First-principles data

IrPd$_{3}$Si$_{4}$ (space group Pm), [001] axis strained uniaxially by +3% | PBE | lattice constant a 5.596 Å | lattice constant b 3.385 Å | lattice constant c 6.333 Å | density 8.633 g/cm³ | mean distance to the nearest neighbour 2.443 Å | shortest distance from Pd to its first shell of neighbours 2.426 Å
Al$_{2}$NP (space group P3m1), at a pressure of 15 GPa | LDA | lattice constant a 3.310 Å | lattice constant c 5.584 Å | density 3.100 g/cm³ | mean distance to the nearest neighbour 1.957 Å | shortest distance from P to its first shell of neighbours 2.176 Å | longest distance from P to its first shell of neighbours 2.264 Å
Ag$_{5}$Ti$_{2}$F$_{13}$ (space group C2/m), (001)-plane biaxial strain: +1% | PBEsol | lattice constant a 11.35 Å | lattice constant b 5.791 Å | lattice constant c 8.262 Å | density 5.421 g/cm³ | mean distance to the nearest neighbour 2.060 Å | shortest distance from Ag to its first shell of neighbours 2.344 Å
zinc-blende ZnSe (space group F$\bar{4}$3m) | PBEsol | lattice constant a 5.630 Å | density 5.373 g/cm³ | mean distance to the nearest neighbour 2.438 Å | shortest distance from Zn to its first shell of neighbours 2.438 Å | longest distance from Zn to its first shell of neighbours 2.438 Å [experiment: a = 5.66 Å (cF8), density 5.266 g/cm³ (cubic, 300 K)]
MnFe$_{5}$Co (space group Cm), (100)-plane biaxial strain: +0.5% | PBE | lattice constant a 8.489 Å | lattice constant b 4.027 Å | lattice constant c 4.737 Å | density 8.102 g/cm³ | mean distance to the nearest neighbour 2.445 Å | shortest distance from Co to its first shell of neighbours 2.436 Å
NbSe$_{2}$ (space group P6$_{3}$/mmc), at a pressure of 3 GPa | PBE+D3(BJ) | lattice constant a 3.383 Å | lattice constant c 11.86 Å | density 7.089 g/cm³ | mean distance to the nearest neighbour 2.578 Å | shortest distance from Se to its first shell of neighbours 2.578 Å | longest distance from Se to its first shell of neighbours 2.578 Å [experiment: NbSe2 (2H, P63/mmc) at ambient pressure: density 6.3 g/cm³; NbSe2 (P63/mmc) at ambient pressure: a = 3.44 Å]
monoclinic Na$_{2}$CO$_{3}$ | PBEsol | lattice constant a 8.851 Å | lattice constant b 5.292 Å | lattice constant c 6.014 Å | density 2.564 g/cm³ | mean distance to the nearest neighbour 1.673 Å | β of the conventional cell 102.9 ° [experiment: a = 8.905, b = 5.237, c = 6.045 Å (on the paper's own axes), density 2.533 g/cm³ (given as specific gravity)]
orthorhombic NaH$_{2}$N, [001] axis strained uniaxially by +1.5% | PBEsol | lattice constant a 7.770 Å | lattice constant b 8.976 Å | lattice constant c 10.29 Å | density 1.445 g/cm³ | mean distance to the nearest neighbour 1.381 Å | shortest distance from N to its first shell of neighbours 1.035 Å [experiment: NaH2N (Fddd): a = 8.949, b = 10.456, c = 8.061 Å (on the paper's own axes); unstrained NaH2N (orthorhombic, Fddd): density 1.39 g/cm³]
ordered Mg$_{0.5}$Zn$_{0.5}$O (space group Pmn2$_{1}$), [010] axis strained uniaxially by -3% | PBE | lattice constant a 3.344 Å | lattice constant b 5.503 Å | lattice constant c 5.283 Å | density 4.157 g/cm³ | mean distance to the nearest neighbour 1.982 Å | shortest distance from O to its first shell of neighbours 1.977 Å
Li$_{3}$FeN$_{2}$ (space group Ibam), [010] axis strained uniaxially by -0.5% | PBEsol | lattice constant a 4.755 Å | lattice constant b 9.352 Å | lattice constant c 4.614 Å | density 3.389 g/cm³ | mean distance to the nearest neighbour 1.972 Å | shortest distance from N to its first shell of neighbours 1.887 Å [experiment: Li3FeN2 (Ibam): a = 4.872, b = 9.677, c = 4.792 Å (powder, X-ray diffraction, on the paper's own axes)]
GeSi$_{2}$O$_{6}$ (space group C222) | PBEsol | lattice constant a 5.143 Å | lattice constant b 9.045 Å | lattice constant c 5.667 Å | density 2.832 g/cm³ | mean distance to the nearest neighbour 1.630 Å | shortest distance from O to its first shell of neighbours 1.615 Å
SiGe (space group Pmma) | PBE | lattice constant a 3.956 Å | lattice constant b 3.962 Å | lattice constant c 5.597 Å | density 3.812 g/cm³ | mean distance to the nearest neighbour 2.405 Å | shortest distance from Si to another atom 2.385 Å
Ge$_{2}$P$_{2}$Te, freestanding sheet | PBEsol | lattice constant a 3.600 Å | mean distance to the nearest neighbour 2.422 Å | height between the outermost atoms 7.668 Å | shortest distance from Te to its first shell of neighbours 2.772 Å | longest distance from Te to its first shell of neighbours 2.772 Å
Fe$_{2}$Ru$_{3}$Ni$_{3}$ (space group Pmmm), [010] axis strained uniaxially by +2.4% | PBEsol | lattice constant a 3.517 Å | lattice constant b 3.702 Å | lattice constant c 7.265 Å | density 10.38 g/cm³ | mean distance to the nearest neighbour 2.520 Å | shortest distance from Ni to its first shell of neighbours 2.510 Å
double perovskite Ba2NiMoO6 (space group Fm-3m), at 4 GPa | PBE | lattice constant a 8.040 Å | density 6.713 g/cm³ | mean distance to the nearest neighbour 2.131 Å | mean distance from the Ni site to its 6 nearest neighbours 2.086 Å [experiment: Ba2NiMoO6 (Fm-3m) at ambient pressure: a = 8.049 Å (diffraction)]
KLaVO$_{4}$ (space group Pbcm) | PBE+U | lattice constant a 13.12 Å | lattice constant b 5.554 Å | lattice constant c 5.546 Å